Calculated properties

* MgCl2 (Pmma), sheet, 2 layers: LDA conduction band minimum below the vacuum level 3.7 eV
* WZ indium(III) phosphide(11-20) surface, 6.3 Å film: PBE conduction band minimum below the vacuum level 4.2 eV; vs expt.: InP (F-43m): electron affinity 4.38 eV (p-type)
* RbLi2H3 (P-3m1), (11-20) surface, 6.7 Å film: HSE06 (remark: doubtful: the cells may differ in a second way, such as a distortion that only some of them made, so their differences needn't come from the stated change) conduction band minimum below the vacuum level 0.8 eV
* CdZnO2, (11-20) film, about 8 Å thick (on the ordered crystal's own axes), with Mg for the outermost Cd: LDA conduction band minimum below the vacuum level 4.7 eV
* Al4BiAs2Sb (R3m), (11-20) surface, 10.7 Å film: PBE+D3 conduction band minimum below the vacuum level 4.1 eV
* BiSbSeTe2 (C2/m), two-dimensional structure, 2 layers: PBE+D3(BJ) conduction band minimum below the vacuum level 4.5 eV
* Hg2ZnTe3(010) surface (Imm2), 6.9 Å film: PBE+D3 conduction band minimum below the vacuum level 3.8 eV
* CdHgS2(11-20) surface (P3m1), 8.3 Å film: PBEsol conduction band minimum below the vacuum level 4.6 eV
* wurtzite AlN (P63mc), (10-10) surface, 13.5 Å film: PBE conduction band minimum below the vacuum level 2.9 eV; vs expt.: AlN (P63mc): electron affinity 1.9 eV
* monoclinic zirconium oxide(001) surface, 7.8 Å film: PBE conduction band minimum below the vacuum level 3.2 eV; vs expt.: ZrO2 (phase not stated): electron affinity 2.5 eV
* orthorhombic GeS (Pnma), sheet, 1 layer: rev-vdW-DF2 conduction band minimum below the vacuum level 3.5 eV; vs expt.: GeS (Pnma): electron affinity 4.11 eV (photoemission ionisation energy minus band gap)
* greenockite (cadmium(II) sulfide), (11-20) surface, 12.6 Å film: LDA conduction band minimum below the vacuum level 4.4 eV; vs expt.: CdS (P63mc): electron affinity 4.5 eV (approximate value)